hcp Cd in P63/mmc by r2SCAN+D3(BJ) -> density of states within about 0.2 eV of the Fermi energy 0.194 states/eV per atom, VRH shear modulus G 23.73 GPa, E_VRH 62.18 GPa, C11 138.5 GPa, C12 55.68 GPa, C13 39.45 GPa; vs measured: shear modulus = 24.52 GPa (hcp (A3)), Young's modulus = 51 GPa (hcp, polycrystal), C11 = 114.5 GPa (hexagonal, single crystal, 300 K), C12 = 39.8 GPa (single crystal, 298 K), C13 = 41 GPa (hexagonal, single crystal, 298 K)
Bi2MnV in P-3m1 by DFT-LDA -> density of states within about 0.2 eV of the Fermi energy 1.093 states/eV per atom, mean magnitude of the group velocity on the Fermi surface 2.231 10⁵ m/s, near-E_F spin polarization 44.39 %, largest atomic spin magnetic moment 3.258 μ_B
L12 Pt3Zn by vdW-DF-C09 -> density of states within about 0.2 eV of the Fermi energy 0.850 states/eV per atom, mean magnitude of the group velocity on the Fermi surface 4.516 10⁵ m/s
CHf2N in R-3m, -2% (0001) biaxial strain by GGA-PBE -> density of states within about 0.2 eV of the Fermi energy 0.218 states/eV per atom, mean magnitude of the group velocity on the Fermi surface 9.158 10⁵ m/s
AgZn in Pm-3m, on the lattice of AgCd by r²SCAN -> density of states within about 0.2 eV of the Fermi energy 0.266 states/eV per atom, mean magnitude of the group velocity on the Fermi surface 14.18 10⁵ m/s
O2Ta in P42/mnm, using the HfO2 cell parameters by r²SCAN -> density of states within about 0.2 eV of the Fermi energy 0.670 states/eV per atom
PdAg3Cu2Sn2 in Pm by GGA-PBEsol -> density of states within about 0.2 eV of the Fermi energy 0.310 states/eV per atom
Hf2TaY in Pmm2 by GGA-PBE -> density of states within about 0.2 eV of the Fermi energy 0.967 states/eV per atom
CPbSnTi in P3m1 by r²SCAN -> density of states within about 0.2 eV of the Fermi energy 0.561 states/eV per atom, mean magnitude of the group velocity on the Fermi surface 2.848 10⁵ m/s
CGe2 in I4/mmm by optB88-vdW (remark: doubtful) -> density of states within about 0.2 eV of the Fermi energy 0.421 states/eV per atom
AgRu in Cmmm, using the CoAg cell parameters by GGA-PBE -> density of states within about 0.2 eV of the Fermi energy 1.373 states/eV per atom, mean magnitude of the group velocity on the Fermi surface 3.474 10⁵ m/s
MnTe in P63/mmc, +1.2% (0001) biaxial strain by DFT-LDA (remark: doubtful) -> density of states within about 0.2 eV of the Fermi energy 0.245 states/eV per atom
BaMn2P2 in P-3m1 by GGA-PBEsol -> density of states within about 0.2 eV of the Fermi energy 0.725 states/eV per atom, near-E_F spin polarization 6.80 %, largest atomic spin magnetic moment 1.840 μ_B; vs measured: BaMn2P2 (ThCr2Si2-type tetragonal, I4/mmm): ordered moment = 4.2 μB (powder, for Mn, neutron diffraction)
tetrataenite (FeNi), uniaxial strain ε = +0.75% along [001] by LAK -> density of states within about 0.2 eV of the Fermi energy 0.599 states/eV per atom, mean magnitude of the group velocity on the Fermi surface 5.088 10⁵ m/s, near-E_F spin polarization -57.43 %, largest atomic spin magnetic moment 3.022 μ_B; vs measured: unstrained Fe0.5Ni0.5 (alloy, Fm-3m): ordered moment = 2.6 μB (for Fe, neutron diffraction and magnetometry)
perovskite MoO3Sr in Pm-3m by GGA-PBE -> density of states within about 0.2 eV of the Fermi energy 0.374 states/eV per atom, VRH shear modulus G 78.83 GPa, E_VRH 206.9 GPa, C11 328.3 GPa, C12 111.7 GPa, C44 63.59 GPa; vs measured: shear modulus = 70 GPa (cubic perovskite)
Fe2GeI2Pb, two-dimensional (2D) nanosheet, using the Al2PbGeI2 cell parameters by GGA-PBEsol -> density of states within about 0.2 eV of the Fermi energy 0.948 states/eV per atom, near-E_F spin polarization -55.62 %, largest atomic spin magnetic moment 2.725 μ_B
OTeTi in P3m1 by GGA-PBE -> density of states within about 0.2 eV of the Fermi energy 0.547 states/eV per atom, mean magnitude of the group velocity on the Fermi surface 1.662 10⁵ m/s
Co2Ga3Ir in P4/mmm by r²SCAN -> density of states within about 0.2 eV of the Fermi energy 0.342 states/eV per atom, near-E_F spin polarization 23.40 %, largest atomic spin magnetic moment 0.783 μ_B
CrMoN2 in P-3m1, +2% biaxial strain in the (0001) plane, other dimensions held by GGA-PBEsol -> density of states within about 0.2 eV of the Fermi energy 0.693 states/eV per atom, mean magnitude of the group velocity on the Fermi surface 4.236 10⁵ m/s, E_strained − E_unstrained 17.32 meV atom⁻¹, half-trace of the in-plane stress tensor (compression negative) 15.14 GPa
Al3Ru3Ti2 in P-4m2, -0.8% (100) biaxial strain by GGA-PBE -> density of states within about 0.2 eV of the Fermi energy 0.516 states/eV per atom, E_strained − E_unstrained 0.828 meV atom⁻¹, half-trace of the in-plane stress tensor (compression negative) -1.089 GPa
TiTa in Cmmm, on the lattice of TiW by DFT-LDA -> density of states within about 0.2 eV of the Fermi energy 1.480 states/eV per atom, mean magnitude of the group velocity on the Fermi surface 4.242 10⁵ m/s
CoMn2Ni4Pt in Pmm2 by r²SCAN -> density of states within about 0.2 eV of the Fermi energy 0.598 states/eV per atom, near-E_F spin polarization -31.39 %, largest atomic spin magnetic moment 3.640 μ_B
Pb3Ge5 in Cm, on the lattice of Sn3Ge5 by GGA-PBEsol -> density of states within about 0.2 eV of the Fermi energy 0.510 states/eV per atom
Bi2NiRu in P-3m1 by GGA-PBE -> density of states within about 0.2 eV of the Fermi energy 0.711 states/eV per atom
Hf6NiSb2 in P-62m, +0.5% biaxial strain in the (0001) plane by GGA-PBEsol -> density of states within about 0.2 eV of the Fermi energy 0.568 states/eV per atom, E_strained − E_unstrained 0.732 meV atom⁻¹, half-trace of the in-plane stress tensor (compression negative) 1.213 GPa
Ge2NbSi2Ti in C2, [010], [100] shear strain component = +0.75% by GGA-PBEsol -> density of states within about 0.2 eV of the Fermi energy 0.280 states/eV per atom, E_strained − E_unstrained 0.303 meV atom⁻¹, σ_shear 0.876 GPa
FOTi in R-3m by SCAN -> density of states within about 0.2 eV of the Fermi energy 0.626 states/eV per atom, near-E_F spin polarization 100 %, largest atomic spin magnetic moment 0.955 μ_B
ReSe4V in P-6m2, under 3 GPa by DFT-LDA -> density of states within about 0.2 eV of the Fermi energy 0.883 states/eV per atom, largest atomic spin magnetic moment 0.000 μ_B
CNbTa in P2/m, +1% (001) biaxial strain by GGA-PBE -> density of states within about 0.2 eV of the Fermi energy 0.296 states/eV per atom
CuH3Sr in Pm-3m by r²SCAN -> density of states within about 0.2 eV of the Fermi energy 0.041 states/eV per atom
As4Mo5 in I4/m by SCAN -> density of states within about 0.2 eV of the Fermi energy 0.422 states/eV per atom
Be3In in P-6m2, using the Be3Al cell parameters by LDA+SOC -> density of states within about 0.2 eV of the Fermi energy 0.255 states/eV per atom, mean magnitude of the group velocity on the Fermi surface 9.499 10⁵ m/s